DFT results

Calculations on V(Ge)⁰ in GeLi4O4 (No. 63) (36-atom cell, from the pure elements) with PBE (remark: doubtful: it includes the strain energy of another functional's geometry) yield a ΔEf of 11.9 eV.

Calculations on CGe2Si (No. 156) with PET-MAD-S 1.6 (machine-learned potential) yield a mean atomic volume of 16 Å3/atom.

Calculations on an isolated sheet of Cl2Cu2P2W (No. 42) (1 layer) with SevenNet-0+D3(BJ) (machine-learned potential) yield a formation energy from the elements of 0.0 eV per atom.

Calculations on AgNO2 (Imm2) with PBE+D3(BJ) yield a mean atomic volume of 14 Å3/atom. Experiment gives it a volume of 14.10 Å³/atom (diffraction).